formula; symmetry; system; observed; functional; remark; result
rock-salt barium monoxide; #225; (110) surface plane, t_film = 7.9 Å; -; rigid-ion Morse (force field); -; surface formation energy 1.0 J/m2
In8P6AsSb; #8; -; -; MACE-MPA-0 (machine-learned potential); -; formation enthalpy -0.2 eV atom⁻¹
GeSiO4; I41md; (110) surface, 4.3 Å film; -; LDA; -; ionization energy 9.0 eV
CoNiCu4; #166; -; -; PBE; -; "N(E) within ~0.4 eV of E_F 1.049 states/eV per atom; electron spin polarization in an energy window around E_F -43.88 %; largest atomic spin magnetic moment 1.621 μB"
GeCr2SiTe6; #146; -; -; MACE-MPA-0+D3(BJ) (machine-learned potential); -; "VRH shear modulus G 17.75 GPa; VRH-averaged elastic modulus E 44.19 GPa; elastic stiffness coefficient c11 92.58 GPa; elastic stiffness coefficient c12 31.48 GPa; elastic stiffness coefficient c13 13.46 GPa; elastic stiffness coefficient c33 23.24 GPa"
Cu2O; Pn-3m; -; band gap = 2.17 eV (cuprite); vdW-DF-C09; -; theoretical band-gap energy 0.4 eV
zinc-blende CdS; F-43m; (110) surface, 10.4 Å film; CdS (phase not stated): ionisation energy = 6.7 eV (single crystal, (110) face, 1x1 surface); LDA; -; ionization energy 6.1 eV
Ga3AlAs4; #111; substitutional Ge impurity at the Ga site (site 2 of 2), biaxial ε_∥ = -1.2% on (001), doping level 1/12; -; MS2; doubtful: it includes the strain energy of another functional's geometry; substitution energy E_sub 1.6 eV
YBiI6; #146; isolated sheet, 1L; -; LDA; -; energy of cleavage 0.1 J/m2
Hf2S2SeTe; #156; substitutional Y impurity at the Hf site (6-fold site), 1 in every 8 substituted; -; r²SCAN; -; N(E) within ~0.4 eV of E_F 0.205 states/eV per atom
LiAgCl2; #156; neutral Cl vacancy defect (next to 3 Ag and 1 Li), 36-atom supercell, referenced to the pure elements; -; PBE; -; ΔE_f 2.4 eV
Ga3PAs2; #44; (010) surface plane, t_film = 11.8 Å; -; PBEsol; -; CBM depth below vacuum 4.1 eV
HfZrSe2Te2; #6; isolated sheet, 1L; -; PBEsol; -; workfunction 4.8 eV
sphalerite-type cadmium selenide; -; -; CdSe (P63mc): volume = 28.05 Å³/atom (diffraction); PBE; -; V/N 30 Å³/atom
chalcopyrite MgSiN2; I-42d; (110) surface, 4.9 Å film; bulk MgSiN2 (wurtzite-type superstructure, orthorhombic, Pna21): band gap = 5.6 eV (powder, X-ray absorption and emission spectroscopy); LDA; -; theoretical band-gap energy 2.0 eV
ZrSe3; P21/m; neutral Se interstitial, 32-atom cell; -; r2SCAN+rVV10; -; N(E) within ~0.4 eV of E_F 0.123 states/eV per atom